When AlBa2CdSi2 (space group P-6m2) is calculated with r²SCAN, the formation energy from the elements is -0.4 eV per atom.

When HgO (mercury(II) oxide) (space group P6_3/mcm) is calculated with r2SCAN+rVV10, the formation energy from the elements is -0.3 eV per atom. When HgO (montroydite (red, orthorhombic), Pnma) is measured, the formation enthalpy is -90.83 kJ/mol (298.15 K).

We ran r²SCAN on phenakite-type lithium molybdate and found that its formation energy from the elements is -2.3 eV per atom. Experiment gives it a formation enthalpy of -1520 kJ/mol (298.15 K, National Bureau of Standards evaluation of thermochemical measurements).

When ThB6 (space group Pm-3m) (no spin) is calculated with GGA-PBE, the formation energy from the elements is -0.5 eV per atom. When ThB6 (cubic, D2_1 type, Pm-3m) is measured, the formation enthalpy is -66 kcal/mol (298 K).

When Sr2RhTaO6 (space group I4/m) is calculated with r2SCAN+rVV10, the formation energy from the elements is -2.8 eV per atom.

We ran HSE on Cu3PS4 (copper thiophosphate) (space group I-42m) and found that its formation energy from the elements is -0.4 eV per atom.

We ran r²SCAN on Ir16Mn10P3 (space group Cmmm) and found that its formation energy from the elements is -0.3 eV per atom.

We ran r²SCAN on Cs2F5Sb (space group I4mm) and found that its formation energy from the elements is -2.8 eV per atom.

When Ce3S4 (space group I-43d) is calculated with GGA-PBE, the formation energy from the elements is -2.0 eV per atom. Measurements on it find a formation enthalpy of -395 kcal/mol (298 K).

We ran GGA-PBE on SiC (silicon carbide) (space group R-3m) and found that its formation energy from the elements is -0.1 eV per atom. Experiment gives SiC (3C, F-43m) a formation enthalpy of -62.7 kJ/mol, or -0.325 eV/atom (298 K).

We ran r²SCAN on double perovskite strontium ferromolybdate (space group I4/m) and found that its formation energy from the elements is -2.6 eV per atom.

When NaCu3TiS4 (space group P-43m) is calculated with r²SCAN, the formation energy from the elements is -0.9 eV per atom.